| Formula | Space group | System | Functional | Remark | Cell volume per atom [Å³ per atom] | experiment |
|---|---|---|---|---|---|---|
| monoclinic ZrSe3 | No. 11 | uniaxial strain ∥ [010]: +2% | HSE06+D3(BJ) | - | 22.7 | unstrained ZrSe3 (P21/m): volume = 23.74 Å³/atom (diffraction) |
| trigonal ZrTa2Mo6 | No. 162 | - | HSE | - | 16.5 | - |
| orthorhombic Cs3ClBr2 | No. 71 | - | vdW-DF2 | - | 48.4 | - |
| BaSrRu4Ge2AsP | Amm2 | - | HSE | - | 19.7 | - |
| orthorhombic MgHg2ZnTe4 | No. 25 | - | HSE12 | - | 33.1 | - |
| CoPt5 | P4/mmm | - | r²SCAN | - | 14.7 | - |
| SrO | P63/mmc | started as wurtzite | r2SCAN+D3(BJ) | - | 20.1 | SrO (Fm-3m): volume = 17.18 Å³/atom (diffraction) |
| orthorhombic ordered Cd0.5Zn0.5S | No. 31 | - | r2SCAN+SOC | - | 22.3 | - |
| hexagonal TaN | No. 194 | - | PET-OMat-S (machine-learned potential) | - | 10.7 | volume = 9.89 Å³/atom (diffraction) |
| orthorhombic ScTiB4 | No. 71 | - | r2SCAN+SOC | - | 9.2 | - |
| triclinic CuPbAsO4 | No. 2 | +0.75% (001) biaxial strain | PET-OMat-S (machine-learned potential) | doubtful: a label or description may not fit the structure that was computed | 16.9 | - |
| rhombohedral MgZn4Se2Te3 | No. 160 | - | r²SCAN | - | 27.0 | - |
| tetragonal ZrTaRh2 | No. 123 | - | HSE | - | 16.8 | - |
| zinc-blende Si0.5Ge0.5 | No. 216 | uniaxial strain ∥ [110]: +2.25% | HSE | - | 21.7 | - |
| rhombohedral GaAl4P4Sb | No. 160 | - | GGA-PBEsol | - | 21.9 | - |
| monoclinic WTlOI3Br | No. 8 | - | r2SCAN+rVV10 | - | 29.7 | - |
| trigonal SnPb5Te6 | No. 162 | - | PET-OMat-S (machine-learned potential) | - | 35.6 | - |
| rhombohedral RbLaO2 | No. 166 | - | GGA-PBEsol | - | 19.3 | volume = 19.82 Å³/atom (diffraction) |
| tetragonal InGa2P3 | No. 119 | -1.5% (001) biaxial strain | GFN1-xTB (tight binding) | - | 23.1 | - |
| IrPtSn4 | P4/mmm | -0.8% biaxial strain in the (001) plane | PET-OMat-S (machine-learned potential) | - | 22.5 | - |
| trigonal Hg3SSe2 | No. 156 | - | WC | - | 27.3 | - |
| tetragonal TiNb2Ni3 | No. 123 | - | PET-OMat-S (machine-learned potential) | - | 14.0 | - |
| CdZn3O4 | P-4m2 | -0.5% uniaxial strain along [001] | GGA-PBEsol | - | 12.7 | - |
| CdHgS2 | R3m | - | HSE | - | 25.7 | - |